First-principles data

Within r²SCAN, potassium aluminium molybdate (KAlMo2O8) (space group P-4) is found to have a mean atomic volume of 20.9 Å³/atom.

Within r²SCAN, PtTl2 (space group I4/mcm) is found to have a mean atomic volume of 22.6 Å³/atom. In experiments on it, the volume is 21.58 Å³/atom (diffraction).

CaAuSb (space group P63mc) was studied in r²SCAN, where its mean atomic volume equals 25.1 Å³/atom. Experimentally, CaAuSb (P63/mmc) has a volume of 23.85 Å³/atom (diffraction).

Li2CuTaSe4 (space group P-42m) was studied in r²SCAN, where its mean atomic volume equals 27.7 Å³/atom.

Within r²SCAN, Ca2MgGaN3 (space group Cm) is found to have a mean atomic volume of 14.2 Å³/atom.

Within r²SCAN+rVV10, ScRh3B2 (space group P6/mmm) is found to have a mean atomic volume of 12.5 Å³/atom.

Within PBEsol, Ca2Pd2Zn (space group Immm) is found to have a mean atomic volume of 20.7 Å³/atom.

KLuZnPo3 (space group Cmcm) was studied in r²SCAN+rVV10, where its mean atomic volume equals 33.6 Å³/atom.

Within r²SCAN, Sc4Fe7Ge6 (space group Im-3m) is found to have a mean atomic volume of 14.8 Å³/atom.

Within PBEsol, Ni5Be4Si3 (space group R-3m) is found to have a mean atomic volume of 10.4 Å³/atom.

Within r²SCAN+rVV10, Ba2Rh3Ir (space group R-3m) is found to have a mean atomic volume of 20.0 Å³/atom.

Within r²SCAN, Cs2Cd2SnSb (space group P4mm) is found to have a mean atomic volume of 37.2 Å³/atom.

Within r²SCAN, La2SeF4 (space group R-3m) is found to have a mean atomic volume of 16.8 Å³/atom.

Sc3TlN (space group Pm-3m) was studied in r²SCAN, where its mean atomic volume equals 17.6 Å³/atom.

MgIr2Al (space group Fm-3m) (no spin) was studied in r²SCAN, where its mean atomic volume equals 13.9 Å³/atom.

Pt2P3S (space group P-1) was studied in r²SCAN, where its mean atomic volume equals 17.5 Å³/atom.

Within r²SCAN+rVV10, rock-salt caesium hydride is found to have a mean atomic volume of 31.0 Å³/atom. As measured, it has a volume of 32.40 Å³/atom (diffraction).

Within HSE06+D3, delafossite AgScO2 (space group R-3m) is found to have a mean atomic volume of 13.4 Å³/atom.

Within r²SCAN, Co2NiBe2B (space group P-3m1) is found to have a mean atomic volume of 8.1 Å³/atom.

Within r²SCAN, AcAgBi2 (space group P4/nmm) is found to have a mean atomic volume of 30.6 Å³/atom.

Within r²SCAN, delta-yttrium sesquisulfide (space group P21/m) is found to have a mean atomic volume of 23.9 Å³/atom. Experimentally, Y2S3 (P21/m) has a volume of 23.57 Å³/atom (293 K, diffraction).

rhenium monosilicide (ReSi) (space group P213) was studied in r²SCAN, where its mean atomic volume equals 13.6 Å³/atom. When it is measured, the volume is 13.61 Å³/atom (diffraction).

BaMg2V2O8 (space group I41/acd) was studied in r²SCAN, where its mean atomic volume equals 12.5 Å³/atom. Experimentally, BaMg2V2O8 (I41/acd) has a volume of 12.55 Å³/atom (diffraction).

Within r²SCAN+rVV10, Rh2UO6 (space group P-31m) is found to have a mean atomic volume of 12.4 Å³/atom.